RbMgBiBr6 (P312), on the lattice of CsMgBiBr6
functional: LAK
calculated lowest direct band-gap energy E_dir: 4.019 eV

K4H2ClBr (P2/m, No. 10), 6 GPa
functional: r²SCAN+D3(BJ)
calculated lowest direct band-gap energy E_dir: 4.790 eV

SrCa4CdS6 (C2/m, No. 12), in the unit cell of SrCa4CdSe6
functional: hybrid DFT (HSE06)
calculated lowest direct band-gap energy E_dir: 3.144 eV

Zn3Pb2SiP6 (C2)
functional: DFT (r2SCAN)
calculated lowest direct band-gap energy E_dir: 0.208 eV

K2HgSiSe4 (I-42m, No. 121)
functional: hybrid DFT (HSE06)
calculated lowest direct band-gap energy E_dir: 2.932 eV

CuPt-type InAlP2, +2% strain along [0001], no Poisson relaxation
functional: PBEsol0
calculated lowest direct band-gap energy E_dir: 2.771 eV
measured: Al0.5In0.5P (alloy, F-43m): smallest direct gap 2.61 eV (film, 6e+17 carriers per cm³, p-type cladding layer in laser structure, photoreflectance)

Lu2CN2O2 (P6_3/mmc, No. 194), in the unit cell of Y2CN2O2
functional: DFT-PBEsol
calculated lowest direct band-gap energy E_dir: 3.684 eV

CuBOSe (Cc), at 1.5 GPa
functional: hybrid DFT (HSE06)
calculated lowest direct band-gap energy E_dir: 2.632 eV

ScGaAl2N4 (Cmmm, No. 65), +2.4% strain along [100], no Poisson relaxation
functional: PBE0
calculated lowest direct band-gap energy E_dir: 4.143 eV

corundum-type In2S3, under +3% shear between [0001] and [1-100]
functional: hybrid DFT (HSE06)
calculated lowest direct band-gap energy E_dir: 1.691 eV
ΔE vs. the undeformed cell: 1.306 meV per atom
stress in shear: 0.626 GPa
measured: unstrained In2S3 (β, I41/amd): smallest direct gap 2.03 eV (300 K, optical)

Y4Al3N7 (R3m, No. 160)
functional: HISS
calculated lowest direct band-gap energy E_dir: 2.502 eV
orientationally averaged effective hole mass (harmonic average): 0.500 m_0

BaS (R3m, No. 160)
functional: hybrid DFT (HSE06)
calculated lowest direct band-gap energy E_dir: 3.495 eV
measured: BaS (phase not stated): smallest direct gap 3.94 eV (2 K, at X)

Mg4ZnS2Se3 (Imm2, No. 44)
functional: hybrid DFT (HSE06)
calculated lowest direct band-gap energy E_dir: 3.606 eV

LaOI (P4/nmm, No. 129)
functional: DD-r²SCANH
calculated lowest direct band-gap energy E_dir: 5.357 eV
measured: optical gap 4.82 eV (powder, diffuse reflectance edge)

Mg6S2Te3Se (P1, No. 1)
functional: DFT-PBEsol
calculated lowest direct band-gap energy E_dir: 2.160 eV

KBeSb (P6_3/mmc, No. 194)
functional: hybrid DFT (HSE06)
calculated lowest direct band-gap energy E_dir: 1.800 eV

2H-SiC, +1.6% strain along [1-100], no Poisson relaxation
functional: hybrid DFT (HSE06)
calculated lowest direct band-gap energy E_dir: 4.970 eV
measured: unstrained SiC (cubic, F-43m): smallest direct gap 6.0 eV (300 K)

wurtzite AlN (P63mc), -1.2% biaxial strain in the (10-10) plane
functional: PBEsol+D3(BJ)
calculated lowest direct band-gap energy E_dir: 4.271 eV
measured: unstrained AlN (wurtzite, P63mc): band gap 6.2 eV (298 K)

Ge2Sb2S2Te3 (R3m, No. 160)
functional: HISS+SOC
calculated lowest direct band-gap energy E_dir: 0.460 eV

MgCdZnO3 (P3m1)
functional: hybrid DFT (HSE06)
calculated lowest direct band-gap energy E_dir: 2.002 eV

Zn2In3AlO8 (R-3m, No. 166)
functional: evGW0@PBEsol
calculated lowest direct band-gap energy E_dir: 3.345 eV

GaAlN2 (Cm, No. 8)
functional: DD-r²SCANH
calculated lowest direct band-gap energy E_dir: 5.027 eV

stannite Cu2CdSnTe4, -0.8% [001] uniaxial strain
functional: r²SCAN+rVV10
calculated lowest direct band-gap energy E_dir: 0.204 eV

Sc2S2Te (Immm, No. 71)
functional: DFT (LDA)
calculated lowest direct band-gap energy E_dir: 1.136 eV

Zr3Se4Te2 (P-3m1, No. 164), in the unit cell of Sn3Se4Te2
functional: rVV10
remark: doubtful: the gap is so narrow that the bands may be crossed or inverted
calculated lowest direct band-gap energy E_dir: 0.307 eV

MgCd2Be2Te5 (I-4m2, No. 119), under +3.38% shear between [001] and [110]
functional: r²SCAN0
calculated lowest direct band-gap energy E_dir: 3.361 eV

CaO (P6_3/mmc, No. 194)
functional: WC
calculated lowest direct band-gap energy E_dir: 3.424 eV
measured: CaO (NaCl type, Fm-3m): smallest direct gap 6.88 eV (single crystal, 2 K, direct gap at X point)

rhombohedral Ba2BiSbO6, biaxially strained by -2% in the (0001) plane
functional: DD-RSH-CAM
calculated lowest direct band-gap energy E_dir: 4.903 eV

In3GaP4 (P-4m2, No. 115)
functional: WC
calculated lowest direct band-gap energy E_dir: 0.561 eV
measured: In0.75Ga0.25P (P63mc): band gap 1.6 eV (nanostructure, 10 K, photoluminescence assigned to band-to-band emission)

Ca2In2O5 (I-42m)
functional: hybrid DFT (HSE06)
calculated lowest direct band-gap energy E_dir: 3.067 eV
orientationally averaged effective hole mass (harmonic average): 1.577 m_0

Mg2Hg3S4Se (R3m, No. 160)
functional: hybrid DFT (HSE06)
calculated lowest direct band-gap energy E_dir: 0.900 eV

CdZn3O4 (P-4m2, No. 115)
functional: hybrid DFT (HSE06)
calculated lowest direct band-gap energy E_dir: 1.824 eV
measured: CdZn3O4 (alloy, P63mc): band gap 2.46 eV (film, near-band-edge luminescence)